DFT results

In4Al4P3As5 (Cm), neutral As-on-Al antisite (next to 1 As and 3 P), 32-atom cell by r²SCAN -> calculated largest gap near E<sub>F</sub> 0.481 eV, calculated gap between the highest occupied and lowest unoccupied levels 0.481 eV
Sc2Ru12P7 (P-6), neutral Sc vacancy (15-fold site), 42-atom cell by HSE -> electronic DOS in a window of about ±0.4 eV centered on the Fermi energy 0.380 states/eV per atom
CaMgAuIn (Cmc21), (010) surface, 10.4 Å film by DFT-LDA (remark: doubtful: it includes the strain energy of another functional's geometry) -> surface formation energy 1.0 J/m^2
VTi<sub>2</sub>Si<sub>3</sub> (Amm2) by r²SCAN -> E<sub>form</sub> -0.5 eV atom⁻¹
Al<sub>11</sub>ZnTi<sub>4</sub> (P4mm), substitutional Cd on the Al site (site 4 of 7), 9.09% Cd by r²SCAN -> electronic DOS in a window of about ±0.4 eV centered on the Fermi energy 0.384 states/eV per atom
Ru<sub>2</sub>B<sub>3</sub> (P6<sub>3</sub>/mmc), substitutional Se on the B site (6-fold site), 1 in 24 by vdW-DF2 -> electronic DOS in a window of about ±0.4 eV centered on the Fermi energy 0.320 states/eV per atom
Hf2Nb2In (I4/mmm), Ag substituting for In, 1 in 5 by PET-OMAD-S (machine-learned potential) -> ΔE<sub>sub</sub> 0.3 eV
AlZr<sub>3</sub>N, (110) thin film, about 10 Å thick by HISS -> electron work function 3.3 eV
Pd<sub>3</sub>Co (P4/mmm), substitutional Ag on the Pd site (next to 12 Pd), 1 in 24 by r²SCAN (remark: doubtful: the cells may be in different spin or electronic states, so their differences needn't come from the stated change) -> electronic DOS in a window of about ±0.4 eV centered on the Fermi energy 0.856 states/eV per atom, spin polarisation in the vicinity of the Fermi level -53.78 %, total spin magnetic moment of the cell 24.35 μB, highest spin magnetic moment among all atomic sites 2.329 μB
Sn<sub>2</sub>SrSe<sub>3</sub>, (010) thin film, about 11 Å thick (on the ordered crystal's own axes), with Te for the outermost Se by optB88-vdW -> calculated electronic band gap 0.8 eV
Al<sub>2</sub>In<sub>2</sub>Se<sub>3</sub>S (Cm) by r²SCAN -> density 4.023 g/cm3, average nearest-neighbor distance ⟨d<sub>NN</sub>⟩ 2.446 angstrom, lattice constant a 11.02 angstrom, b 5.922 angstrom, c lattice constant 7.009 angstrom, conventional-cell β 93.94 degrees
Ir<sub>2</sub>K<sub>2</sub>TeSe<sub>3</sub> (Cm) by r²SCAN (remark: doubtful) -> m<sub>e</sub>* 0.34 m_0
AlMnSi (P4/nmm) by GGA-PBEsol -> total magnetic moment per atom 0.5 μB/atom
AuPd<sub>3</sub>Cr(001) (C2/c), 9.0 Å film by HSE (remark: not the ground state) -> total magnetic moment per atom 0.8 μB/atom
In<sub>2</sub>Ag<sub>3</sub>Au<sub>8</sub> (Cmmm), neutral Au-on-Ag antisite defect (12-fold site), 26-atom cell by BEEF-vdW -> electronic DOS in a window of about ±0.4 eV centered on the Fermi energy 0.314 states/eV per atom
HgSbP (P3m1), substitutional Bi on the Sb site, 1 in 9 by GGA-PBEsol -> ΔE<sub>sub</sub> 0.1 eV
GaRu<sub>2</sub>W(110) (P4/mmm), 6.3 Å film by optB88-vdW (remark: doubtful: it includes the strain energy of another functional's geometry) -> surface formation energy 2.2 J/m^2
YF3 (P-3c1), Ca substituting for Y, 1 in 6 by r²SCAN -> total spin magnetic moment of the cell 1 μB, highest spin magnetic moment among all atomic sites 0.101 μB
WSi, (101) thin film, about 11 Å thick by HSE -> electronic DOS in a window of about ±0.2 eV centered on the Fermi energy 0.212 states/eV per atom
NbTa<sub>4</sub>Hf<sub>3</sub>C<sub>8</sub> (Cm), neutral Ta vacancy (site 4 of 4), 48-atom cell by HSE -> electronic DOS in a window of about ±0.4 eV centered on the Fermi energy 0.218 states/eV per atom
TiCoNiAl5 (I4mm) by EAM (force field) (remark: doubtful: it relaxed to a cell whose proportions differ from the given one's by over 8%) -> volume per atom 15 Å³ per atom
InGa2As3 (Pmm2), neutral Ga-on-In antisite, 24-atom cell by DD-r2SCANH -> calculated largest gap near E<sub>F</sub> 0.802 eV, calculated gap between the highest occupied and lowest unoccupied levels 0.802 eV
Ga<sub>5</sub>In<sub>3</sub>P<sub>5</sub>As<sub>3</sub> (Pmm2), neutral As vacancy (next to 4 In), 32-atom cell by HSE -> calculated largest gap near E<sub>F</sub> 0.390 eV, calculated gap between the highest occupied and lowest unoccupied levels 0.000 eV
ScMg<sub>15</sub> (P-6m2), neutral Mg vacancy (site 5 of 5), 48-atom cell, Sc-rich by DFT-LDA (remark: doubtful: it includes the strain energy of another functional's geometry) -> energy of formation 1.0 eV
SnAuCu (F-43m) by PET-MAD-S 1.6 (machine-learned potential) -> volume per atom 19 Å³ per atom
Ir<sub>8</sub>Nb (I4/mmm) by DFT-LDA (remark: doubtful: it includes the strain energy of another functional's geometry) -> E<sub>form</sub> -0.2 eV atom⁻¹
CrMo<sub>7</sub> (R-3m), neutral Mo-on-Cr antisite defect, 32-atom cell, Cr-rich by r²SCAN -> energy of formation -0.6 eV
TiZr<sub>2</sub>Pb<sub>3</sub>O<sub>9</sub> (Cm), substitutional Ag on the Pb site (7-fold site), 1 in 9 by HSE (remark: doubtful: it includes the strain energy of another functional's geometry) -> ΔE<sub>sub</sub> 3.5 eV
Ca2BN2F (Pnma) by r2SCAN+D4 -> volume per atom 14 Å³ per atom; vs measured: volume 13.91 Å³/atom (diffraction)
V<sub>2</sub>Ti<sub>2</sub>Si<sub>2</sub>C (Cm) by r²SCAN -> E<sub>form</sub> -0.5 eV atom⁻¹
PuCoC2 (Amm2), (010) surface, 6.7 Å film by GGA-PBEsol (remark: doubtful) -> total magnetic moment per atom 1.2 μB/atom
SnSe<sub>3</sub>(100) (P2<sub>1</sub>/m), 16.8 Å film by MS1 -> calculated electronic band gap 0.2 eV